First-principles data

We ran PBEsol on LaSeCl in F-43m, No. 216 (remark: doubtful) and found that its electron effective mass is 0.96 m_0. When SrYPtGa in Amm2, No. 38 is calculated with PET-OMAD-S (machine-learned potential), the bulk modulus B<sub>0</sub> is 49 GPa. We ran optB86b-vdW on Mg<sub>2</sub>ZnS<sub>2</sub>Se in Cmc2<sub>1</sub>, No. 36 and found that its hole effective mass m<sub>h</sub>* harmonically averaged over directions is 0.605 m_0. When GeSi7 in R3m is calculated with MS2, the calculated band-gap energy is 0.97 eV. When Ca<sub>3</sub>Ga<sub>2</sub>O<sub>6</sub> in I4/mmm, No. 139 (at a pressure of 6 GPa) is calculated with r2SCAN, the mean atomic volume is 11.7 Å3/atom. We ran HSE06 on MgCdZn<sub>3</sub>S<sub>5</sub> in R3m, No. 160 and found that its calculated band-gap energy is 2.90 eV. When Li<sub>4</sub>AgAu<sub>3</sub>S<sub>4</sub> in C2/m, No. 12 is calculated with r2SCAN, the average high-frequency dielectric constant is 5.779 and the mean long-wavelength refractive index is 2.404. We ran r2SCAN+rVV10 on Mo<sub>2</sub>TeSe<sub>3</sub> in C2/m, No. 12 and found that its hole effective mass m<sub>h</sub>* harmonically averaged over directions is 1.172 m_0. We ran PET-MAD-S 1.6 (machine-learned potential) on Cs2NaCdF6 in Fm-3m (+3.6% biaxial strain in the (001) plane) and found that its lowest zone-center optical phonon frequency (negative if imaginary) is 63.42 cm-1. We ran SevenNet-0 (machine-learned potential) on Ca<sub>2</sub>MgNP in P4/mmm, No. 123 and found that its mean atomic volume is 18.9 Å3/atom. We ran r2SCAN on Mg<sub>4</sub>Rh<sub>3</sub>Ir in R-3m, No. 166 and found that its formation energy from the elements is -0.42 eV/atom. When Rb<sub>2</sub>K<sub>2</sub>SeS in Pmn2<sub>1</sub>, No. 31 is calculated with PBEsol+D3(BJ) (remark: doubtful: it includes the strain energy of another functional's geometry), the formation energy from the elements is -1.16 eV/atom. When Cd4MgS4Se in R3m is calculated with PET-OMat-S (machine-learned potential), the lowest zone-center optical phonon frequency (negative if imaginary) is 29.48 cm-1. When Sr<sub>2</sub>GeO<sub>4</sub> in P2<sub>1</sub>/m, No. 11 (at a pressure of 6 GPa) is calculated with WC, the mean atomic volume is 14.2 Å3/atom. We ran PBEsol on MgPtAl<sub>5</sub> in P4/mmm, No. 123 and found that its mean atomic volume is 17.3 Å3/atom. When Y3NiCu2Al3 in P-62m is calculated with PBEsol, the intrinsic resistivity at 300 K is 51.0 μΩ cm. When AuPbBi in F-43m, No. 216 is calculated with SCAN, the mean atomic volume is 28.0 Å3/atom. When Al<sub>4</sub>PAsSb<sub>2</sub> in I-42m, No. 121 is calculated with TASK (remark: doubtful), the electron effective mass is 0.27 m_0. When Hf<sub>4</sub>PdAg in Cmmm, No. 65 is calculated with HSE06, the mean atomic volume is 20.1 Å3/atom. When Cs<sub>4</sub>Ba<sub>3</sub>SrBi<sub>4</sub> in I-42m, No. 121 is calculated with PBEsol, the longitudinal sound velocity v<sub>l</sub> (polycrystalline) is 1.962 km/s, the polycrystalline transverse sound velocity is 1.032 km/s and the Debye temperature from elastic wave velocities is 92.23 K. When CsK2CeCl6 in R3 is calculated with r2SCAN, the mean atomic volume is 37.2 Å3/atom. When Ga<sub>3</sub>NPSb in P3m1, No. 156 (at a pressure of 2 GPa) is calculated with PBEsol (remark: without LO-TO splitting), the maximum zone-center phonon frequency (no LO-TO splitting) is 565 cm-1. When Cd<sub>2</sub>GeSiAs<sub>4</sub> in I-4, No. 82 is calculated with HSE06, the calculated E<sub>g</sub>^dir is 0.918 eV and the hole effective mass m<sub>h</sub>* harmonically averaged over directions is 0.132 m_0. We ran PET-MAD-S 1.6 (machine-learned potential) on HfTaNbC3 in P3m1 (+2.4% biaxial strain in the (11-20) plane) and found that its mean atomic volume is 11.9 Å3/atom. When Na<sub>2</sub>SnZrS<sub>4</sub> in P2/m, No. 10 is calculated with PBEsol, the bulk modulus B<sub>0</sub> is 45 GPa. When V<sub>2</sub>Fe in P-3m1, No. 164 (at a pressure of 2.5 GPa) is calculated with r2SCAN-L, the mean atomic volume is 11.9 Å3/atom. When Zr<sub>2</sub>Ta<sub>2</sub>AgAu in P4mm, No. 99 is calculated with r2SCAN+SOC, the mean atomic volume is 19.1 Å3/atom. When BeO in P63/m is calculated with Tersoff (force field), the mean atomic volume is 9.4 Å3/atom. Experiment gives BeO (P63mc) a volume of 6.90 Å³/atom (diffraction). When TiZrSeTe<sub>3</sub> in P3m1, No. 156 is calculated with r2SCAN+rVV10, the mean atomic volume is 28.3 Å3/atom. When WSTe in R3m is calculated with DD-RSH-CAM, the calculated band-gap energy is 1.03 eV. When Zr3TiN4O2 in Cm is calculated with r2SCAN (remark: doubtful), the hole effective mass m<sub>h</sub>* harmonically averaged over directions is 2.074 m_0. We ran PET-OMAD-S (machine-learned potential) on Sc2IrGa in Fm-3m (remark: without LO-TO splitting) and found that its maximum zone-center phonon frequency (no LO-TO splitting) is 246 cm-1.